Simulation summary

hambergite (Be2(BO3)(OH)) by DFT-r2SCAN -> E_form -2.54 eV per atom
InF3 [R-3c] by MACE-MPA-0 (a learned potential that was trained on PBE), at its own relaxed structure and not DFT's -> E_form -2.49 eV per atom [experiment: formation enthalpy -1189 kJ/mol]
ThO2 [Fm-3m] by HSEsol -> E_form -4.12 eV per atom [experiment: formation enthalpy -1227.2 kJ/mol]
matlockite-type BaClF [P4/nmm] by rVV10 -> E_form -3.52 eV per atom
ZrIrSn [P-62c] by optB86b-vdW -> E_form -0.77 eV per atom
bixbyite In2O3 [Ia-3] by rev-vdW-DF2 -> E_form -1.71 eV per atom [experiment: formation enthalpy -222.47 kcal/mol (298 K)]
TeCl4 [C2/c] by PBE0 (remark: it relaxed far from the starting structure) -> E_form -0.63 eV per atom [experiment: formation enthalpy -326.4 kJ/mol (298 K)]
brownmillerite Ca2Fe2O5 by PBE+U -> E_form -2.40 eV per atom [experiment: formation enthalpy -511.3 kcal/mol (298 K)]
Zn2Mo3O8 [P6_3mc] by vdW-DF-cx -> E_form -1.91 eV per atom
ilmenite FeTiO3 [R-3] by DFT-PBE -> E_form -2.20 eV per atom [experiment: formation enthalpy -1235 kJ/mol (trigonal, 298 K)]
BiSeI [Pnma] by r2SCAN+rVV10 -> E_form -0.49 eV per atom [experiment: formation enthalpy -103 kJ/mol (at 298 K, by electromotive force measurements)]
enargite-type Cu3PS4 by DFT-PBE -> E_form -0.28 eV per atom